Calculated properties

* quartz-type GeO2: HSE06+D3 lattice constant a 4.963 Å, lattice constant c 5.651 Å; vs lab value: a = 4.987, c = 5.652 Å (α-quartz type, 299 K)
* CdO [Fm-3m]: vdW-DF3-opt2 longitudinal speed of sound 5.02 km/s, transverse speed of sound 2.45 km/s, Debye temperature 347 K; vs lab value: Debye temperature 415 K (cubic)
* Ba2CuTeO6 [C2/m]: DFT-PBEsol spin moment of Cu 0.52 μB
* PdSe [P42/mbc, tetragonal]: r2SCAN-L volume 20.5 Å³/atom; vs lab value: volume 19.50 Å³/atom (153 K, diffraction)